Calculated properties

compound & space group & case & measured & method & remark & result \\
\hline
chalcopyrite-type zinc tin diphosphide & - & - & band gap = 1.45 eV (chalcopyrite) & RPBE & - & calculated band-gap energy 1.0 eV \\
cubic calcium sulphate & No. 216 & +1% uniaxial deformation along [001] & unstrained CaSO4 (anhydrite, Cmcm): density = 2.93 g/cm³ (pigment, specific gravity) & GGA-PBEsol & - & theoretical density 1.494 g/cm3; average nearest-neighbour interatomic distance 1.595 Å; distance from sulfur to the closest atom in its first coordination shell 1.477 Å; d$_{max}$ from S to its first coordination shell 1.477 Å; mean ε$_{trans}$ -0.473 % \\
trigonal Hf$_{2}$SSe$_{3}$ & No. 156 & - & - & GLLB-SC & - & harmonic average of the effective mass of holes over crystal directions 0.296 m0 \\
trigonal SnSi$_{3}$ & No. 156 & +0.8% uniaxial deformation along [11-20] & - & PET-OMAD-S (machine-learned potential) & - & volume per atom 23 Å³ per atom \\
cubic SnRbCsI$_{6}$ & No. 216 & - & - & PET-OMat-S (machine-learned potential) & - & Hill shear modulus 3.95 GPa; polycrystalline Young's modulus (Hill) 10.41 GPa; C11 12.82 GPa; C12 7.97 GPa; C44 5.47 GPa; Poisson's ratio ν$_{H}$ in the Hill approximation 0.319 \\
SnSi15 & Amm2 & - & - & PET-OMAD-S (machine-learned potential) & - & ΔH$_{f}$ 0.0 eV atom⁻¹ \\
cubic ZnMg$_{3}$O$_{4}$ & No. 221 & - & - & LDA & - & structural energy difference relative to the P3m1 form -100.1 meV/atom \\
In2GaAlSb4 & P-4m2 & - & - & GGA-PBEsol & - & volume per atom 32 Å³ per atom \\
trigonal ZrHfS$_{4}$ & No. 164 & -1.6% uniaxial deformation along [1-100] & - & GW (G₀W₀@PBE) & - & calculated lowest direct bandgap 2.343 eV \\
thortveitite-type cadmium pyrovanadate & - & under biaxial strain of -2.4% in the (001) plane & - & GGA-PBEsol & - & strain-induced change in total energy 4.422 meV/atom; mean in-plane normal stress in the tension-positive convention -1.957 GPa \\
tetragonal TiNb$_{2}$Hf$_{2}$C$_{5}$ & No. 107 & external pressure of 6 GPa & - & GGA-PBE & - & N(E) within ~0.2 eV of E$_{F}$ 0.270 states/eV per atom \\
gray As & R-3m & - & highest zone-centre phonon = 257 cm⁻¹ (A7, A1g mode, approximate, Raman spectroscopy) & GGA-PBEsol & without LO-TO splitting & top zone-centre optical mode 234 1/cm \\
rhombohedral Cr$_{4}$S$_{3}$Se$_{3}$ & No. 146 & +1.6% uniaxial deformation along [0001] & - & GGA-PBEsol & - & magnetic moment per atom 0.0 μB per atom \\
tetragonal MgGeO$_{2}$ & No. 129 & - & - & vdW-DF-cx & - & average electron effective mass 0.46 m0 \\
SnSi2O6 & C222 & - & - & GGA-PBE & - & calculated band-gap energy 3.2 eV \\
TaTi5C4Si2 & P-3m1 & - & - & LDA & - & volume per atom 12 Å³ per atom \\
orthorhombic sodium iron trifluoride & No. 63 & antiferromagnetic order between adjacent (110) planes & NaFeF3 (Pnma): ordered moment = 4.25 μB (for Fe, at 2 K, by neutron diffraction, on a powder) & GGA-PBE & - & maximum local spin moment 3.400 μ_B; energy relative to the ferromagnetically initialized state 20.04 meV per Fe atom \\
LaScAl2O6 & P-3m1 & - & - & MACE-MPA-0+D3(BJ) (machine-learned potential) & - & volume per atom 12 Å³ per atom \\
PbGeSi2O8 & C2 & - & - & PW91 & doubtful & harmonic average of the effective mass of holes over crystal directions 4.467 m0 \\
tetragonal zirconium oxide & - & -1.5% uniaxial deformation along [001] & ZrO2 (tetragonal, P42/nmc): smallest direct gap = 5.87 eV (film, nanostructure, 5 nm layers in Al2O3 nanolaminate, Al2O3 absorption subtracted, optical transmission and reflection) & HSE06@PBE & - & calculated lowest direct bandgap 6.034 eV \\
tetragonal ZnAgZrC$_{2}$ & No. 119 & external pressure of 3 GPa & - & r²SCAN & - & N(E) within ~0.2 eV of E$_{F}$ 0.403 states/eV per atom \\
orthorhombic Sn$_{8}$AuPd & No. 21 & -1.5% uniaxial deformation along [010] & - & LDA & - & lattice constant a 6.444 Å; b-axis length 11.27 Å; unit-cell parameter c 6.461 Å; theoretical density 8.868 g/cm3; average nearest-neighbour interatomic distance 2.771 Å; distance from palladium to the closest atom in its first coordination shell 2.758 Å \\
cubic Zn$_{2}$NaKF$_{6}$ & No. 225 & external pressure of 6 GPa & - & GGA-PBE & - & calculated lowest direct bandgap 3.547 eV \\
Ni2In-type barium dihydride & - & - & BaH2 (Pnma): volume = 18.54 Å³/atom (diffraction) & MACE-MPA-0+D3(BJ) (machine-learned potential) & - & volume per atom 17 Å³ per atom \\